DFT results

Within DFT-r2SCAN, CeGeO4 (I41/amd) is found to have a volume of 13.6 Å³ per atom.

RaTi5O11 (P21/c) was studied in r2SCANh, where its volume equals 11.9 Å³ per atom.

hexagonal BiPO4 (P3121) was studied in DFT-r2SCAN, where its volume equals 15.3 Å³ per atom. Measurements on it find a volume of 15.08 Å³/atom (diffraction).

Within DFT-r2SCAN, KBa12Ag5 (Immm) is found to have a volume of 49.2 Å³ per atom.

CdHfN2 (P3m1) was studied in DFT-r2SCAN, where its volume equals 13.6 Å³ per atom.

Ca3MnO4 (R-3m) was studied in DFT-r2SCAN, where its volume equals 12.9 Å³ per atom.

Within r2SCAN+U, Ni4SnGeO8 (Immm) is found to have a volume of 10.7 Å³ per atom.

Nb2Te (C2/m) was studied in DFT-r2SCAN, where its volume equals 22.2 Å³ per atom.